Q: What does PBEsol0 give for 2H-WTe2 (space group P63/mmc)?
A: The calculated lowest direct bandgap is 2.190 eV.

Task: estimate the LDA result for HfZr3N4 (space group P-6m2) (-2.25% biaxial strain parallel to (0001)) (remark: doubtful: the k-mesh, or the interpolation on it, may be too coarse).
Answer: electronic DOS in a window of about ±0.2 eV centered on the Fermi energy 0.293 states/eV per atom

Q: What does WC give for Pt?
A: The electronic DOS in a window of about ±0.2 eV centered on the Fermi energy is 1.874 states/eV per atom and the mean magnitude of the group velocity on the Fermi surface is 4.103 10⁵ m/s.

Task: estimate the Stillinger-Weber (force field) result for CdZnS2 (space group R3m) (-0.5% biaxial strain parallel to (10-10)).
Answer: atomic volume 22.0 Å³ per atom

Task: estimate the PBEsol result for GeSc2Se2Te2 (space group I-4m2) (at 4 GPa).
Answer: volume change -5.844 %

Q: What does LDA give for MgBe2Zn3Se6 (space group P31m)?
A: The reciprocal of the direction-averaged inverse hole effective mass is 0.362 m0.

Task: estimate the PBEsol result for Cd2STe (space group P3m1) (+4.5% biaxial strain in the (0001) plane, other dimensions held).
Answer: softest optical mode frequency at q = 0 (negative if unstable) 35.58 cm⁻¹

Task: estimate the PBEsol result for Ba2FeNbO6 (space group P4/mmm) (+1.6% biaxial strain parallel to (110)).
Answer: net spin moment 0.41 Bohr magnetons per atom

Task: estimate the LAK result for AgCdO2 (space group R-3m).
Answer: electronic DOS in a window of about ±0.2 eV centered on the Fermi energy 0.808 states/eV per atom and mean magnitude of the group velocity on the Fermi surface 3.392 10⁵ m/s

Task: estimate the LDA result for 2H-Ge (+3.6% biaxial strain parallel to (0001)).
Answer: atomic volume 23.2 Å³ per atom
Experimentally, unstrained Ge (Fd-3m) has a volume of 22.64 Å³/atom (298 K, diffraction).

Q: What does PET-OMat-S (machine-learned potential) give for Ti3C2 MXene (space group P63/mmc)?
A: The atomic volume is 12.4 Å³ per atom.

Task: estimate the PET-OMat-S (machine-learned potential) result for Cu2SbBr (space group P3m1).
Answer: atomic volume 23.0 Å³ per atom